## sulvanite-type copper tantalum selenide, neutral Se monovacancy, 32 atoms per supercell
HSEsol results
calculated largest eigenvalue gap in the neighborhood of the Fermi level: 2.201 eV
calculated energy gap between occupied and unoccupied states: 2.201 eV
experiment: undoped Cu3TaSe4 (P-43m): band gap 2.43 eV (powder, optical absorption)

## zinc-blende magnesium selenide (#216), Au substitutional on Mg, 1 of 27 replaced
r2SCANh results
calculated largest eigenvalue gap in the neighborhood of the Fermi level: 2.391 eV
calculated energy gap between occupied and unoccupied states: 0.523 eV
total magnetic moment per cell: 1 Bohr magnetons
largest local magnetic moment (spin contribution): 0.277 Bohr magnetons
experiment: undoped MgSe (zincblende, F-43m): band gap 4.0 eV

## beta-silver(I) iodide, Te substitutional on I, 1 of 18 replaced
DFT (PBEsol) results
calculated largest eigenvalue gap in the neighborhood of the Fermi level: 1.075 eV
calculated energy gap between occupied and unoccupied states: 0.000 eV
experiment: undoped AgI (wurtzite, P63mc): band gap 2.8 eV (300 K)

## PbCd2Zn3Se6 (#8), neutral Cd monovacancy (site 2 of 2), 36 atoms per supercell
hybrid DFT (HSE06) results
calculated largest eigenvalue gap in the neighborhood of the Fermi level: 1.546 eV
calculated energy gap between occupied and unoccupied states: 1.546 eV

## Zn2SnGeO6 (#146), F substitutional on O (4-fold site), 1 of 24 replaced
DFT (PBE) results
calculated largest eigenvalue gap in the neighborhood of the Fermi level: 0.910 eV
calculated energy gap between occupied and unoccupied states: 0.000 eV

## ε-InSe (P-6m2)
HSEsol results
calculated largest eigenvalue gap in the neighborhood of the Fermi level: 0.960 eV
calculated energy gap between occupied and unoccupied states: 0.960 eV
experiment: band gap 1.31 eV (4 K, near-band-edge photoluminescence peak)

## K2Pt4Se3S3 (#8), neutral Pt monovacancy (site 3 of 3), 24 atoms per supercell
B3LYP results
remark: doubtful
calculated largest eigenvalue gap in the neighborhood of the Fermi level: 0.784 eV

## BiSbSTe2, Sn substituting for Bi in a sheet, 1 in 4
DFT (PBEsol) results
remark: doubtful: the moment doesn't fit the electron count, so bands are partly filled on this k-mesh
calculated largest eigenvalue gap in the neighborhood of the Fermi level: 0.290 eV
calculated energy gap between occupied and unoccupied states: 0.000 eV

## LaYTa2O8 (C2), neutral Y-on-Ta antisite (site 2 of 2), 24-atom cell
HSE06@PBE results
calculated largest eigenvalue gap in the neighborhood of the Fermi level: 4.095 eV
calculated energy gap between occupied and unoccupied states: 1.615 eV
total magnetic moment per cell: 2 Bohr magnetons
largest local magnetic moment (spin contribution): 0.296 Bohr magnetons

## θ-Al2O3 (C2/m), neutral O vacancy (site 3 of 3), 30-atom cell
DFT (PBEsol) results
calculated largest eigenvalue gap in the neighborhood of the Fermi level: 3.248 eV
calculated energy gap between occupied and unoccupied states: 3.248 eV
experiment: undoped Al2O3 (θ, C2/m): band gap 7.4 eV

## germanium(IV) nitride (#220), neutral N monovacancy, 28 atoms per supercell
HSE03 results
calculated largest eigenvalue gap in the neighborhood of the Fermi level: 1.648 eV
calculated energy gap between occupied and unoccupied states: 0.000 eV

## LiAg2Br3 (#10), Mg substitutional on Ag (site 2 of 3), 1 of 8 replaced
WC results
calculated largest eigenvalue gap in the neighborhood of the Fermi level: 0.653 eV
calculated energy gap between occupied and unoccupied states: 0.000 eV

## sodium lanthanum tungstate (#5)
DFT (PBE) results
remark: doubtful: it relaxed to a cell whose proportions differ from the given one's by over 8%
calculated largest eigenvalue gap in the neighborhood of the Fermi level: 4.036 eV
calculated energy gap between occupied and unoccupied states: 4.036 eV
experiment: NaLaW2O8 (I41/a): optical gap 4.07 eV (powder, UV absorption spectroscopy)

## In4Se3S (#156), neutral Se-on-S antisite, 32 atoms per supercell
PBE+D3(BJ) results
calculated largest eigenvalue gap in the neighborhood of the Fermi level: 0.447 eV
calculated energy gap between occupied and unoccupied states: 0.447 eV

## Mg3SSeTe (#156), Al substitutional on Mg (next to 1 S and 3 Se), 1 of 12 replaced
DFT (PBEsol) results
remark: doubtful
calculated largest eigenvalue gap in the neighborhood of the Fermi level: 1.023 eV

## AlInGa4P4As2 (#8), Si substitutional on P (next to 1 Al and 3 Ga), 1 of 12 replaced
DFT (r2SCAN) results
calculated largest eigenvalue gap in the neighborhood of the Fermi level: 1.593 eV
calculated energy gap between occupied and unoccupied states: 0.000 eV

## WMoSe4 (P-6m2)
HSE06@PBE results
calculated largest eigenvalue gap in the neighborhood of the Fermi level: 1.361 eV
calculated energy gap between occupied and unoccupied states: 1.361 eV
experiment: Mo0.5W0.5Se2 (monolayer, P63/mmc): optical gap 1.57 eV (monolayer, 300 K, photoluminescence)

## Ga2S2Te (#109), neutral S monovacancy, 30 atoms per supercell
HSE06@PBE results
calculated largest eigenvalue gap in the neighborhood of the Fermi level: 2.194 eV
calculated energy gap between occupied and unoccupied states: 2.194 eV

## Zn3S2Se (#8), neutral S monovacancy (site 4 of 4), 36 atoms per supercell
HSE06@PBE results
calculated largest eigenvalue gap in the neighborhood of the Fermi level: 2.393 eV
calculated energy gap between occupied and unoccupied states: 2.393 eV

## Ga2SeS, two-dimensional (2D) nanosheet
hybrid DFT (HSE06) results
calculated largest eigenvalue gap in the neighborhood of the Fermi level: 3.171 eV
calculated energy gap between occupied and unoccupied states: 3.171 eV

## Hg3Zn2CdS3Se3 (#157), neutral S-on-Se antisite, 36 atoms per supercell
PBE0 results
calculated largest eigenvalue gap in the neighborhood of the Fermi level: 1.980 eV
calculated energy gap between occupied and unoccupied states: 1.980 eV

## KZnLaH6 (#156)
PW91 results
calculated largest eigenvalue gap in the neighborhood of the Fermi level: 1.537 eV
calculated energy gap between occupied and unoccupied states: 1.537 eV

## Sc4InN5 (#166)
DFT (PBEsol) results
calculated largest eigenvalue gap in the neighborhood of the Fermi level: 0.375 eV
calculated energy gap between occupied and unoccupied states: 0.375 eV

## Cu2ZnSnSSe3 (Cm)
rSCAN results
calculated largest eigenvalue gap in the neighborhood of the Fermi level: 0.262 eV
calculated energy gap between occupied and unoccupied states: 0.033 eV
experiment: Cu2ZnSn(S0.25Se0.75)4 (alloy, kesterite, I-4): optical gap 1.1 eV (film, solar cell absorber, S/(S+Se) ratio by EDS, external quantum efficiency)